Computed values

With DFT (PBEsol), we obtain for ordered Sc<sub>2</sub>Mg<sub>0.5</sub>Zn<sub>0.5</sub>Ga (P4/mmm, tetragonal) an electronic DOS in a window of about ±0.2 eV centered on the Fermi energy of 0.712 states/eV per atom.

With DFT (PBEsol), we obtain for CrTi<sub>3</sub>Te<sub>6</sub> (R-3, rhombohedral) a V/N of 23.2 Å3/atom.

Calculations on Fe5B2Si (I4/mcm) (+1.6% uniaxial strain along [100]) with MACE-MPA-0 (machine-learned potential) yield a strain energy of 1.767 meV atom⁻¹ and a uniaxial stress σ (positive in tension) of 3.663 GPa.

Calculations on In<sub>2</sub>Pu (Cmmm, orthorhombic) (biaxially strained by +2.25% in the (100) plane) with optB86b-vdW (remark: not the ground state) yield an electronic DOS in a window of about ±0.4 eV centered on the Fermi energy of 2.509 states/eV per atom and a max. atomic spin moment m<sub>s</sub> of 5.242 Bohr magnetons.

With mBEEF, we obtain for NiGaInScO<sub>6</sub> (R3, rhombohedral) a magnetic moment of 0.10 μB/atom.

Calculations on Ba<sub>2</sub>AsVN<sub>4</sub> (P4mm, tetragonal) with DFT (r2SCAN) yield an electronic DOS in a window of about ±0.2 eV centered on the Fermi energy of 0.168 states/eV per atom.

Calculations on Cs<sub>2</sub>GeBr<sub>4</sub> (I4/mmm, tetragonal) with PET-MAD-S 1.6 (machine-learned potential) yield a C<sub>44</sub> of 2.81 GPa, a ν (Hill average) of 0.319, a longitudinal sound speed in the polycrystalline material of 2.503 km s⁻¹, a S-wave velocity of the polycrystalline material of 1.291 km s⁻¹ and a θ<sub>D</sub> from elastic constants of 126.8 K.

Calculations on AuCs<sub>5</sub>O<sub>2</sub>Se (P4/mmm, tetragonal) with DFT-LDA yield a calculated minimum direct energy gap of 1.201 eV.

Calculations on KTlBiH (P3m1) with DFT-LDA yield an E<sub>f</sub> of -0.17 eV/atom.

Calculations on ZnRb<sub>2</sub>S<sub>2</sub> (Ibam, orthorhombic) with DFT (PBEsol) yield a calculated minimum direct energy gap of 2.585 eV.

With r2SCAN+D3(BJ), we obtain for strontium hexafluoroplumbate(IV) (R-3, rhombohedral) a V/N of 13.3 Å3/atom. Measurements on SrPbF6 (P42/mmc) find a volume of 15.20 Å³/atom (diffraction).

With r2SCAN+rVV10, we obtain for Sc6Sn2C (P-3m1) (on the lattice of Sc6Sn2O) (remark: doubtful: the average over energy may be far from the value at the Fermi level itself, and can even change the other way) an electronic DOS in a window of about ±0.2 eV centered on the Fermi energy of 1.150 states/eV per atom.

Calculations on AgTl<sub>2</sub>Sb (Amm2, orthorhombic) with DFT (PBEsol) yield an electronic DOS in a window of about ±0.2 eV centered on the Fermi energy of 0.328 states/eV per atom and an average v<sub>F</sub> of 8.010 10⁵ m/s.

Calculations on Pb<sub>4</sub>BeSSe<sub>4</sub> (I4/m, tetragonal) with PET-MAD-S 1.6 (machine-learned potential) yield a V/N of 26.3 Å3/atom.

With hybrid DFT (HSE06), we obtain for platinum(IV) fluoride (I4<sub>1</sub>md, tetragonal) a calculated minimum direct energy gap of 3.388 eV.

Calculations on Co<sub>2</sub>CaAs<sub>2</sub> (I4/mmm, tetragonal) with PET-OMat-S (machine-learned potential) yield a V/N of 16.5 Å3/atom.

With hybrid DFT (HSE06), we obtain for Mn<sub>2</sub>GeCl<sub>6</sub> (C2/m, monoclinic) (90° spiral spin structure) a calculated band gap of 4.71 eV.

With DFT (r2SCAN), we obtain for Sn<sub>4</sub>Hg<sub>4</sub>EuSr (P4mm, tetragonal) a calculated band gap of 0.00 eV.

With PBEsol+DMFT, we obtain for YMnRuGe2 (I-4m2) a max. long-lived d moment (PM state) of 2.755 Bohr magnetons and a maximum instantaneous local moment of a d shell of 3.092 Bohr magnetons.

With DFT (PBEsol), we obtain for Cu3In2 (P-3m1) a V/N of 16.4 Å3/atom.

With HLE16, we obtain for Mg2Pb3S3Se2 (Imm2) a calculated minimum direct energy gap of 1.675 eV.

Calculations on Co<sub>5</sub>Zr (F-43m, cubic) (-3.6% [111] uniaxial strain, lateral dimensions fixed) with DFT (PBEsol) yield an average nearest-neighbor distance of 2.403 Å, a shortest Zr–neighbor distance in the first coordination shell of 2.686 Å and a distance from Zr to its farthest first-shell neighbor of 2.849 Å.

With hybrid DFT (HSE06), we obtain for PbPtDy (F-43m, cubic) (remark: not the ground state) a calculated band gap of 0.00 eV.

Calculations on a 2D sheet of ordered BiOCl<sub>0.5</sub>Br<sub>0.5</sub> (both in-plane lattice constants changed by +2%) with DFT-LDA yield a calculated minimum direct energy gap of 2.916 eV.

Calculations on lithium aluminium oxide (P6<sub>3</sub>/mmc, hexagonal) (pressurized to 12 GPa) with DFT (PBEsol) yield a reciprocal of the direction-averaged inverse hole effective mass of 1.214 m0.

Calculations on In<sub>9</sub>CuNi<sub>5</sub> (P31m, trigonal) with PET-OMat-S (machine-learned potential) yield a C<sub>44</sub> of 45.58 GPa, a ν (Hill average) of 0.289, a longitudinal sound speed in the polycrystalline material of 4.142 km s⁻¹, a S-wave velocity of the polycrystalline material of 2.255 km s⁻¹ and a θ<sub>D</sub> from elastic constants of 283.6 K.

With PET-MAD-S 1.6+D3(BJ) (machine-learned potential), we obtain for HgCd3S3Te (P3m1) a lowest ω<sub>opt</sub>(Γ) (< 0 if imaginary) of 23.20 cm-1.

With DFT (PBEsol), we obtain for PbSb2O6-type nickel(II) antimonate (pressurized to 1.5 GPa) a max. atomic spin moment m<sub>s</sub> of 1.596 Bohr magnetons. When NiSb2O6 (P42/mnm) at ambient pressure is measured, the ordered moment is 1.6 μB (for Ni, 1.5 K, neutron powder diffraction).

Calculations on Ti<sub>3</sub>ZnLi<sub>2</sub>O<sub>8</sub> (P2<sub>1</sub>3, cubic) (biaxially strained by -1.6% in the (001) plane) with DFT (r2SCAN) yield a strain energy of 3.161 meV atom⁻¹ and an average in-plane stress (tensile positive) of -3.110 GPa.

With optB88-vdW, we obtain for Zr<sub>3</sub>C<sub>4</sub> (Immm, orthorhombic) (lattice fixed to that of Zr<sub>3</sub>B<sub>4</sub>) an electronic DOS in a window of about ±0.2 eV centered on the Fermi energy of 0.352 states/eV per atom.

With HSE06+D3, we obtain for C<sub>20</sub>Cl<sub>14</sub>N<sub>4</sub> (P-1, triclinic) (pressurized to 3 GPa) an effective mass of electrons of 1.82 m0.

With DFT (PBEsol), we obtain for NpBr3 (P63/m) (+1.6% biaxial strain in the (0001) plane) a max. atomic spin moment m<sub>s</sub> of 3.772 Bohr magnetons, a strain energy of 1.485 meV atom⁻¹ and an average in-plane stress (tensile positive) of 0.507 GPa.